We ran r2SCAN on rhombohedral Lu4SiGe3O14 (R-3m, No. 166) and found that its volume is 10.5 Å³/atom.
When monoclinic AgNCS (P2_1/m, No. 11) is calculated with r²SCAN+D3(BJ), the volume is 18.2 Å³/atom. When AgNCS (C2/c) is measured, the volume is 18.00 Å³/atom (293 K, diffraction).
When orthorhombic Ga3AlP2AsSb (Pmm2, No. 25) is calculated with HSE06, the volume is 23.0 Å³/atom.
When tetragonal MgAuTa2 (P4/mmm, No. 123) is calculated with rSCAN, the volume is 18.0 Å³/atom.
When tetragonal GeSnSe2 (P4/mmm, No. 123) is calculated with SCAN0, the volume is 24.4 Å³/atom.
When tetragonal Ga2Sr3O6 (I4/mmm, No. 139) is calculated with PBEsol, the volume is 13.5 Å³/atom.
We ran PBEsol on trigonal B3P2Bi (P3m1, No. 156) and found that its volume is 14.2 Å³/atom.
We ran PBEsol on MoIrGeSi (P4mm) and found that its volume is 13.9 Å³/atom.
When 2H-CuYO2 (P6_3/mmc, No. 194) is calculated with WC, the volume is 15.1 Å³/atom.
We ran r2SCAN on tetragonal PbMgC4N4S4 (I-4, No. 82) and found that its volume is 20.3 Å³/atom.
We ran PBEsol on stannite SnCdCu2S4 (I-42m, No. 121) and found that its volume is 20.7 Å³/atom.
When TaAu2 (I4/mmm) is calculated with r²SCAN+rVV10, the volume is 17.1 Å³/atom.
When tetragonal LaAg3Ca2 (P4/mmm, No. 123) is calculated with PBEsol, the volume is 24.8 Å³/atom.
We ran HISS on tetragonal HfO2 (P4_2/nmc, No. 137) ((100) in-plane biaxial strain of -1.2%) and found that its volume is 10.8 Å³/atom. In the lab, unstrained HfO2 (P21/c) shows a volume of 11.53 Å³/atom (diffraction).
When rhombohedral TiSiC2 (R3m, No. 160) (uniaxial [0001] strain of -1%) is calculated with SOGGA, the volume is 11.5 Å³/atom.
We ran CHGNet 0.3.0+D3(BJ) (machine-learned potential) on chalcopyrite AlGaN2 ((100) in-plane biaxial strain of +0.8%) and found that its volume is 11.0 Å³/atom.